DFT results

Compound; Symmetry; Case; observed; Functional; V/N [Å³/atom]
monoclinic Ti₃MoSi₄; Pm, monoclinic; -; -; PBEsol; 14.3
ζ′-Ag₂Ga; -; biaxially strained by -0.5% in the (0001) plane; -; PET-OMat-S (machine-learned potential); 17.2
orthorhombic Ta₃Al₅; Pmmm, orthorhombic; -; -; PBE; 16.4
monoclinic NiPtAg₆Cu₈; Pm, monoclinic; biaxially strained by -2.4% in the (010) plane; -; PBEsol; 13.4
β-cristobalite SiO₂; Fd3̄m, cubic; -; volume = 15.04 Å³/atom (diffraction); revPBE; 17.3
Mo2TeS3; Cm; +3% uniaxial strain along [001]; -; CHGNet 0.3.0+D3(BJ) (machine-learned potential); 18.8
zinc-blende SiGe; F4̄3m, cubic; biaxially strained by +3.6% in the (110) plane; -; SCAN; 22.6
CuS; P42/mmc; -0.5% uniaxial strain along [110]; unstrained CuS (P63/mmc): volume = 17.04 Å³/atom (diffraction); MACE-MPA-0 (machine-learned potential); 18.0
trigonal WSeTe; P3m1, trigonal; -; -; PBE+D3(BJ); 21.9
cubic K₃CrF₆; Fm3̄m, cubic; -; -; PBEsol; 16.5
trigonal CoCuAl; P3m1, trigonal; -; -; PET-OMat-S (machine-learned potential); 12.4
WMoO6; Cmm2; started as Cmm2 (form 1); -; MACE-MPA-0 (machine-learned potential); 14.6
Ag3CuIn8; C222; -; -; r2SCAN; 21.7
Ni2Ti2N3F3; R3; +2% biaxial strain in the (0001) plane; -; PBE; 11.7
tetragonal TiO₂; P4₂/nmc, tetragonal; -; TiO2 (P42/mnm): volume = 10.41 Å³/atom (diffraction); r2SCAN; 9.8
orthorhombic TiNbVN₃; Imm2, orthorhombic; uniaxial strain ε = +1.5% along [100]; -; PBE; 9.8
MgAgN; Pnma; -1.6% uniaxial strain along [100]; -; PBEsol; 12.9
monoclinic TaTi₂ReS₈; P2/m, monoclinic; -; -; r²SCAN+D3(BJ); 19.0
GeO2; C2/c; -; GeO2 (P42/mnm): volume = 9.23 Å³/atom (diffraction); PET-OMAD-S+D3(BJ) (machine-learned potential); 14.7
orthorhombic RuNbO₄; Cmmm, orthorhombic; -; -; PBE; 11.5
trigonal GeBi₄Te₇; P3̄m1, trigonal; biaxially strained by -1.5% in the (0001) plane; -; GFN1-xTB (tight binding); 28.6
trigonal In₃Al₃P₂Sb₄; P3m1, trigonal; at p = 2 GPa; -; PBEsol; 27.8
rhombohedral MgCdS₂; R3̄m, rhombohedral; uniaxial strain ε = -0.8% along [112̄0]; -; SevenNet-l3i5 (machine-learned potential); 19.4
Mo5Ag; P2/m; -2% uniaxial strain along [001]; -; MACE-MPA-0 (machine-learned potential); 16.0